According to PBE, rhombohedral barium titanium oxide has a static dielectric constant κ of 31.5. As measured, BaTiO3 (R3m) has a static permittivity of 500 (trigonal perovskite, 173 to 203 K, approximate, below 100 MHz).
According to MACE-MPA-0 (machine-learned potential), Zn5HgTe6 [P3m1] has a compression modulus of 45 GPa.
According to PBEsol, Sn$_2$Ag$_3$Au$_3$ [#187] has a density ρ of 12.98 g/cm³, an average nearest-neighbor distance ⟨d$_{NN}$⟩ of 2.934 Å, a cell length a of 5.968 Å, a unit cell dimension c of 4.776 Å and a mean bond length between the Ag site and its 12 nearest neighbours of 2.961 Å.
According to LDA, AlGa$_2$ScO$_6$ [#146] (remark: without LO-TO splitting) has a highest optical phonon frequency at Γ of 695 cm⁻¹.
At the PET-OMAD-S (machine-learned potential) level, VPdGe [P4/nmm] shows a wavenumber of the lowest-lying optical phonon at the Brillouin zone centre (negative if imaginary) of 81.47 cm⁻¹.
According to PET-OMat-S (machine-learned potential), hcp aluminium (+0.5% biaxial strain in the (0001) plane) has a volume per atom of 16.6 A^3/atom. When unstrained Al (Fm-3m) is measured, the volume is 16.41 Å³/atom (diffraction).
According to PBE+D3, LiInO [#123] has a formation enthalpy of -1.20 eV/atom.
According to rev-vdW-DF2, WTaSe$_4$ [#164] (+0.5% biaxial strain in the (0001) plane) has a volume per atom of 21.6 A^3/atom.
According to PBE, SeMoO$_6$ [#123] has a formation enthalpy of -0.83 eV/atom.
At the PBE level, CuCrAsI [R3m] (+2% biaxial strain in the (0001) plane) shows a magnetic moment of 0.75 μB/atom.
According to HSE06@PBE, PbCdO$_2$ [#99] (at 1.5 GPa) has a computed minimum direct band gap of 2.829 eV.
According to LDA, ordered PbZr$_{0.5}$Ti$_{0.5}$O$_3$ [#44] (remark: doubtful: it includes the strain energy of another functional's geometry) has a formation enthalpy of -2.69 eV/atom.
At the PBE level, NbTi$_2$N$_3$ [#12] shows a volume per atom of 10.0 A^3/atom.
According to PBE, MoV$_3$O$_6$ [#146] (-1.2% uniaxial strain along [0001]) (remark: doubtful) has a magnetic moment of 0.30 μB/atom.
According to PBE+D3(BJ), ordered WSe$_{1.5}$S$_{0.5}$ [#8] (+3% biaxial strain in the (100) plane) has a volume per atom of 20.1 A^3/atom.
According to r2SCAN, cadmium(II) telluride (+0.75% biaxial strain in the (001) plane) has a computed minimum direct band gap of 1.103 eV. Measurements on unstrained CdTe (F-43m) find a band gap of 1.45 eV (298 K).
According to PET-OMat-S+D3(BJ) (machine-learned potential), InBPAs [R3m] has a formation enthalpy of 0.14 eV/atom.
According to PBE, AlY$_2$BN$_4$ [#8] (at 7.5 GPa) has a conduction-band effective mass of 0.41 m₀.
At the PBEsol level, SrLi$_4$Se$_2$I$_2$ [#123] (+1% uniaxial strain along [110]) shows a ⟨ε$_⊥$⟩ of -0.268 %.
At the LDA level, Pb3Sn3S5Se [Cm] (-4.5% biaxial strain in the (001) plane) shows a mean in-plane normal stress in the tension-positive convention of -3.805 GPa.
At the PET-OMAD-S (machine-learned potential) level, ordered TaWGe$_{1.5}$Si$_{2.5}$ [#6] (remark: without LO-TO splitting) shows a highest optical phonon frequency at Γ of 356 cm⁻¹.
At the PBE level, PdPtTe$_4$ [#12] shows a density of states N(E) averaged over approximately E$_F$ ± 0.2 eV of 0.454 states/eV per atom.
At the PBEsol level, VW$_2$ZrSi$_4$ [#6] shows a mean bond length between the V site and its 7 nearest neighbours of 2.506 Å.
According to PBE, ordered Sn$_{1.5}$Ge$_{1.5}$N$_4$ [#146] has a conduction-band effective mass of 0.12 m₀.
At the rev-vdW-DF2 level, ordered MoSe$_{1.25}$S$_{0.75}$ [#8] (+0.5% uniaxial strain along [010]) shows a reciprocal of the direction-averaged inverse hole effective mass of 0.907 m₀, an E(ε) − E(0) of 0.233 meV per atom and a σ (uniaxial, tension positive) of 0.862 GPa.
According to MEAM (force field), L12 PtFe$_3$ [#221] (remark: without LO-TO splitting) has a highest optical phonon frequency at Γ of 230 cm⁻¹.
According to SevenNet-0 (machine-learned potential), Ba3HfTi2O9 [Pmm2] (-1.6% uniaxial strain along [010]) has an E(ε) − E(0) of 2.423 meV per atom and a σ (uniaxial, tension positive) of -3.484 GPa.
At the BLYP level, a sheet of VSSe (+1% biaxial strain in its plane) shows a wavenumber of the lowest-lying optical phonon at the Brillouin zone centre (negative if imaginary) of 132.5 cm⁻¹.
According to PBE, ordered Zr$_{0.25}$Ti$_{0.75}$Si$_{0.5}$Ge$_{0.5}$ [#6] (at 12 GPa) has a density of states N(E) averaged over approximately E$_F$ ± 0.2 eV of 0.371 states/eV per atom.
According to PBEsol, nickel diselenide [#205] (-3% biaxial strain in the (111) plane) has a cell length a of 5.776 Å, a density ρ of 7.485 g/cm³, an average nearest-neighbor distance ⟨d$_{NN}$⟩ of 2.370 Å, a d$_{min}$(Se–first shell) of 2.348 Å, a longest Se–X distance (X = first-shell neighbor) of 2.627 Å and a lattice strain Δd/d$_0$ of the (111) planes of 2.906 %. When unstrained NiSe2 (Pa-3) is measured, the density is 6.7948 g/cm³ (300 K). When unstrained NiSe2 (pyrite, Pa-3) is measured, a = 5.96 Å.
At the r2SCAN level, rock salt calcium monotelluride [#225] shows a volume per atom of 32.5 A^3/atom. Measurements on CaTe (Fm-3m) find a volume of 31.93 Å³/atom (diffraction).
According to PBE, PtCrAs [#189] (on the lattice of CrNiAs) has an average nearest-neighbor distance ⟨d$_{NN}$⟩ of 2.392 Å and a mean bond length between the Pt site and its 4 nearest neighbours of 2.381 Å.